When EuAl2Ge2 in P-3m1, No. 164 is calculated with PBEsol+SOC, the mean density of states in a window of roughly ±0.4 eV centred on EF is 1.121 states/eV per atom, the maximum atom-resolved spin moment is 6.468 μ_B and the maximum on-site orbital magnetic moment (absolute value) is 0.401 μ_B. When NbMo4 in I4/m, No. 87 is calculated with PET-OMat-S (machine-learned potential), the Hill shear modulus is 96.39 GPa, the polycrystalline Young's modulus (Hill) is 254.2 GPa, the c11 is 373.9 GPa, the c12 is 179.8 GPa, the c13 is 146.4 GPa and the c33 is 410.2 GPa. When Mg3YZn3 in P63/m, No. 176 is calculated with DFT (LDA), the mean density of states in a window of roughly ±0.4 eV centred on EF is 0.405 states/eV per atom. We ran DFT (LDA) on a neutral Ca antisite on the Li site (site 2 of 2) in Li2CaPbCl6 in R3, No. 146 (simulation box of 30 atoms) and found that its net μ_spin per cell is 1 μ_B and its maximum atom-resolved spin moment is 0.489 μ_B. As measured, Ga0.6Al0.4As (alloy, F-43m) has a band gap of 1.92 eV (film, 296 K, band-edge photoluminescence peak energy, composition by AES). We ran DFT (r2SCAN) on ordered Ga0.6Al0.4As in I-4m2, No. 119 and found that its calculated bandgap is 1.46 eV. In the lab, bulk SnS1.6Se0.4 (alloy, P-3m1) shows an optical gap of 1.9 eV (300 K, piezoreflectance). When a sheet of Sn5S8Se2 in C2/m (2 layers) is calculated with HSE06+D3(BJ), the calculated bandgap is 1.75 eV. We ran HSE03 on a neutral Ga antisite on the Sc site in LaScNi2Ga2 in P-3m1, No. 164 (simulation box of 24 atoms) and found that its mean density of states in a window of roughly ±0.4 eV centred on EF is 0.564 states/eV per atom. When ScCoNiGe2 in I-4m2, No. 119 is calculated with HSEsol, the calculated bandgap is 0.00 eV. We ran PBEsol+SOC on a (001)-cut slab of DyTiGe (slab thickness of about 8 Å) and found that its E_vac − EF is 2.81 eV. We ran DFT-PBEsol on ordered Mg0.2Cd0.8S in I-4m2, No. 119 and found that its a-axis lattice constant is 4.101 Å and its cell length c is 28.84 Å. We ran r2SCAN+D3(BJ) on a sheet of PbZnSeTe in P3m1 (3 layers) and found that its me* is 0.17 m_0. We ran r2SCAN+SOC on a Se-on-P substitution (4-fold site) in Ca2Pt7GaP3 in F222, No. 22 (1 in every 12 substituted) and found that its mean density of states in a window of roughly ±0.4 eV centred on EF is 0.299 states/eV per atom.